{"compound": "tetragonal sodium lanthanum hafnium oxide (NaLaHf2O6)", "space_group": "P4/mmm, tetragonal", "method": "WC", "volume [Å³/atom]": 13.6}
{"compound": "orthorhombic cobalt nickel silicide (Co3Ni2Si10)", "space_group": "Immm, orthorhombic", "method": "GFN1-xTB (tight binding)", "volume [Å³/atom]": 14.0}
{"compound": "rhombohedral C2Hf5N3", "space_group": "R-3m, rhombohedral", "method": "DFT (PBEsol)", "volume [Å³/atom]": 11.8}
{"compound": "monoclinic Ge2O8SiSn", "space_group": "C2/m, monoclinic", "method": "MS2", "volume [Å³/atom]": 9.7}
{"compound": "trigonal ordered MgS0.5Te0.5", "space_group": "P3m1, trigonal", "method": "DFT (PBEsol)", "volume [Å³/atom]": 27.5}
{"compound": "orthorhombic AsNbO6Pb2", "space_group": "Amm2, orthorhombic", "method": "DFT (PBE)", "volume [Å³/atom]": 16.3}
{"compound": "tetragonal ordered In0.6Ga0.4P", "space_group": "I-4m2, tetragonal", "method": "GFN1-xTB (tight binding)", "volume [Å³/atom]": 24.6}
{"compound": "orthorhombic Ga2In2PSb3", "space_group": "Amm2, orthorhombic", "method": "DFT (PBEsol)", "volume [Å³/atom]": 29.2}
{"compound": "rhombohedral Br3Cl3Cs2Pb2", "space_group": "R-3m, rhombohedral", "system": "+1% biaxial strain in the (0001) plane", "method": "DFT (PBEsol)", "volume [Å³/atom]": 38.0}
{"compound": "orthorhombic tungsten molybdenum silicide (W2MoSi6)", "space_group": "C222, orthorhombic", "system": "+1% biaxial strain in the (001) plane", "method": "PET-OMAD-S (machine-learned potential)", "volume [Å³/atom]": 13.4}
{"compound": "tetragonal cobalt copper antimonide (Co3Cu3Sb2)", "space_group": "P-4m2, tetragonal", "method": "DFT (PBEsol)", "volume [Å³/atom]": 13.0}
{"compound": "hexagonal SnTi3", "method": "PET-MAD-S 1.6 (machine-learned potential)", "volume [Å³/atom]": 18.0}
{"compound": "cubic Li-Ag-Al compound Li2AgAl", "space_group": "F-43m, cubic", "method": "rev-vdW-DF2", "volume [Å³/atom]": 15.7, "expt.": "volume = 16.00 Å³/atom (diffraction)"}
{"compound": "monoclinic Nb-V-Re compound Nb2VRe", "space_group": "P2/m, monoclinic", "method": "PET-OMat-S (machine-learned potential)", "volume [Å³/atom]": 16.2}
{"compound": "AlBN2", "space_group": "P-4m2", "system": "-3.6% biaxial strain in the (001) plane", "method": "DFT (PBEsol)", "volume [Å³/atom]": 7.7}
{"compound": "orthorhombic tantalum bismuth vanadium oxide (TaBi2VO10)", "space_group": "Amm2, orthorhombic", "method": "CHGNet 0.3.0 (machine-learned potential)", "volume [Å³/atom]": 18.2}